Task: estimate the r2SCAN result for PtMg3 (Pm-3m).
Answer: enthalpy of formation -0.51 eV atom⁻¹
In the lab, PtMg3 (P63cm) shows a formation enthalpy of -215.6 kJ/mol, or -0.5586 eV/atom (powder, 298 K, solution calorimetry).

Q: What does PET-MAD-S 1.6 (machine-learned potential) give for CdMgAt4 (P222_1) (superlattice period 4 + 4) (remark: doubtful: it relaxed to a cell whose proportions differ from the given one's by over 8%)?
A: The enthalpy of formation is -0.89 eV atom⁻¹.

Task: estimate the SCAN+rVV10 result for InAlAg2Se4 (P2_1) (superlattice period 2 + 2) (remark: doubtful: it includes the strain energy of another functional's geometry).
Answer: enthalpy of formation -0.48 eV atom⁻¹

Q: What does PBEsol give for TlNb3 (Pm-3n)?
A: The enthalpy of formation is 0.14 eV atom⁻¹.

Q: What does GAM give for Ba2OTe (P4/nmm)?
A: The enthalpy of formation is -1.90 eV atom⁻¹.

Q: What does PET-OMat-S+D3(BJ) (machine-learned potential) give for Cd5ZnSeSTe4 (P3m1) (superlattice period 1 + 1)?
A: The enthalpy of formation is -0.42 eV atom⁻¹.

Task: estimate the PBEsol result for AlMgGa2Zn4 (C2/m) (superlattice period 1 + 1).
Answer: enthalpy of formation 0.01 eV atom⁻¹

Q: What does r2SCAN give for M'-TaGdO4 (remark: doubtful: it includes the strain energy of another functional's geometry)?
A: The enthalpy of formation is -3.54 eV atom⁻¹.

Q: What does r2SCAN give for Ti2FeIr (Fm-3m) (remark: doubtful: it includes the strain energy of another functional's geometry)?
A: The enthalpy of formation is -0.65 eV atom⁻¹.

Task: estimate the r2SCAN result for Bi2Ag2Sr2Se3S3 (Pm) (superlattice period 1 + 1).
Answer: enthalpy of formation -0.98 eV atom⁻¹

Task: estimate the PBEsol result for Pd2V (Immm).
Answer: enthalpy of formation -0.31 eV atom⁻¹

Q: What does r2SCAN give for spinel TiS2?
A: The enthalpy of formation is -1.50 eV atom⁻¹.
As measured, TiS2 (hexagonal, P-3m1) has a formation enthalpy of -407.1 kJ/mol (298 K).

Task: estimate the MS-PBEl result for EuKO2 (R-3m).
Answer: enthalpy of formation -2.32 eV atom⁻¹

Q: What does HSE06 give for Mg4ZnHgAs4 (P3m1) (2 + 2 superlattice)?
A: The enthalpy of formation is -0.50 eV atom⁻¹.

Task: estimate the PBEsol result for PtIrCaSiGe (P2_1/m) (superlattice period 2 + 2).
Answer: enthalpy of formation -0.87 eV atom⁻¹

Q: What does r²SCAN+rVV10 give for Co2Ir4FeMn (Pmmm) (superlattice period 1 + 1) (remark: doubtful)?
A: The enthalpy of formation is -0.05 eV atom⁻¹.

Task: estimate the r2SCAN result for Mo2BC2 (Imm2).
Answer: enthalpy of formation 0.23 eV atom⁻¹

Q: What does PET-MAD-S 1.6 (machine-learned potential) give for Ir2SnGe (Pbcm) (2 + 2 superlattice)?
A: The enthalpy of formation is -0.30 eV atom⁻¹.

Q: What does LDA give for MoNb2ZrS8 (Cm) (remark: doubtful: it includes the strain energy of another functional's geometry)?
A: The enthalpy of formation is -1.39 eV atom⁻¹.

Q: What does RPA@r²SCAN give for Ag3Pt (Pm-3m)?
A: The enthalpy of formation is 0.00 eV atom⁻¹.

Q: What does PET-MAD-S 1.6 (machine-learned potential) give for BaLiAs (Cmcm)?
A: The enthalpy of formation is -1.00 eV atom⁻¹.

Q: What does LDA give for Ni2ZrHfSi2Ge2 (Pmm2) (superlattice period 1 + 1) (remark: doubtful: it includes the strain energy of another functional's geometry)?
A: The enthalpy of formation is -0.67 eV atom⁻¹.

Q: What does r2SCAN give for BiNbTi (P4/nmm)?
A: The enthalpy of formation is -0.05 eV atom⁻¹.

Task: estimate the r2SCAN result for RuNiNb2 (Pmma) (superlattice period 4 + 4).
Answer: enthalpy of formation -0.16 eV atom⁻¹